HSEsol gives a (100)-oriented film of CsBi2F7 (thickness: approx. 7 Å, indexing: ordered cell, substitution: Cl for outermost F) a theoretical band gap of 4.58 eV.
DFT-PBEsol gives a (001)-oriented film of BaIrAs2 (thickness: approx. 11 Å, indexing: ordered cell, substitution: Ni for outermost Ir) a theoretical band gap of 0.00 eV.
DFT-PBEsol gives WPd12 (001) in Im-3 (thickness t = 11.0 Å) a theoretical band gap of 0.00 eV.
DFT-HSE06 gives Hg3ZrSe2Br6 (001) in P2_1/c (thickness t = 6.8 Å) a theoretical band gap of 2.55 eV.
DFT-HSE06 gives ZrRuIn in Cmcm a theoretical band gap of 0.00 eV.
BEEF-vdW gives CuZn2P2O8 in P-1 a theoretical band gap of 0.88 eV.
DFT (LDA) predicts that a 2D sheet of Bi4Sb2SeTe8 in Cm (number of layers: 1) has a theoretical band gap of 0.76 eV.
DFT-HSE06 predicts that Nb2V2CN3 (11-20) in P3m1 (thickness t = 5.8 Å) has a theoretical band gap of 0.00 eV.
DFT (LDA) predicts that Pb3Se2S in Cmcm has a theoretical band gap of 0.00 eV.
sX-LDA predicts that RbAuBr4 (001) in P2_1/c (thickness t = 8.7 Å) has a theoretical band gap of 2.03 eV.
DFT-PBEsol predicts that the (100) surface of Ti6IrCo in I4/mmm (10.6 Å film) has a theoretical band gap of 0.00 eV.
Experiment gives bulk CsPbCl2Br (alloy, Pnma) a band gap of 2.88 eV. N12-SX gives CsPbCl2Br (101) in P4/mbm (thickness t = 9.4 Å) a theoretical band gap of 4.10 eV.